Calculated properties

Compound	Space group	Method	Remark	Result	experiment
BaFeO3	Pm-3m	DFT-PBEsol	-	maximum on-site magnetic moment 2.71 μ_B; μ_0M_s 0.71 T; modulus of the electron spin polarization P(EF) 22 %; energetic preference for ferromagnetism over the lowest-lying alternative ordering 54 meV per magnetic atom	saturation moment per atom = 0.7 μB (cubic perovskite, powder, in a saturating field, magnetisation)
Ni2TiO4	Fd-3m	DFT-r2SCAN	the magnetic order is undecided	maximum on-site magnetic moment 1.63 μ_B; μ_0M_s 0.65 T; energetic preference for ferromagnetism over the lowest-lying alternative ordering 0.0 meV per magnetic atom	-
Hf4CoAg	F-43m	DFT-r2SCAN	the magnetic order is undecided	maximum on-site magnetic moment 0.08 μ_B; μ_0M_s 0.02 T; modulus of the electron spin polarization P(EF) 24 %; energetic preference for ferromagnetism over the lowest-lying alternative ordering 1 meV per magnetic atom	-
Ca2V3O8	C2/m	r²SCAN+U	the magnetic order is undecided	maximum on-site magnetic moment 0.81 μ_B; μ_0M_s 0.22 T; energetic preference for ferromagnetism over the lowest-lying alternative ordering 0.0 meV per magnetic atom	-
NaCrF4	P21/c	r²SCAN+U	-	maximum on-site magnetic moment 2.35 μ_B; μ_0M_s 0.00 T; energetic preference for ferromagnetism over the lowest-lying alternative ordering -3 meV per magnetic atom	-
MnNi2	I41/amd	DFT-r2SCAN	the magnetic order is undecided	maximum on-site magnetic moment 3.56 μ_B; μ_0M_s 1.65 T; modulus of the electron spin polarization P(EF) 35 %; energetic preference for ferromagnetism over the lowest-lying alternative ordering 2 meV per magnetic atom	-
ZnMnS2	P3m1	DFT-r2SCAN	-	maximum on-site magnetic moment 4.12 μ_B; μ_0M_s 0.00 T; energetic preference for ferromagnetism over the lowest-lying alternative ordering -129 meV per magnetic atom	-
Hg2Ru2O7	Fd-3m	DFT-r2SCAN	-	maximum on-site magnetic moment 1.30 μ_B; μ_0M_s 0.00 T; energetic preference for ferromagnetism over the lowest-lying alternative ordering -119 meV per magnetic atom	-
CaNdNiO4	I4mm	DFT-r2SCAN	4f moments left out	maximum on-site magnetic moment 0.93 μ_B; μ_0M_s 0.00 T; modulus of the electron spin polarization P(EF) 0.00 %; energetic preference for ferromagnetism over the lowest-lying alternative ordering -5 meV per magnetic atom	-
CuMn2S4	Fd-3m	DFT-r2SCAN	-	maximum on-site magnetic moment 3.54 μ_B; μ_0M_s 0.67 T; modulus of the electron spin polarization P(EF) 100 %; energetic preference for ferromagnetism over the lowest-lying alternative ordering 30 meV per magnetic atom	-
CaVSiO5	P21/c	r²SCAN+U	-	maximum on-site magnetic moment 0.74 μ_B; μ_0M_s 0.00 T; energetic preference for ferromagnetism over the lowest-lying alternative ordering -1 meV per magnetic atom	-
spinel Ni2GeO4	-	r²SCAN+U	-	maximum on-site magnetic moment 1.70 μ_B; μ_0M_s 0.00 T; energetic preference for ferromagnetism over the lowest-lying alternative ordering -3 meV per magnetic atom	ordered moment = 2.2 μB (spinel, for Ni, neutron diffraction)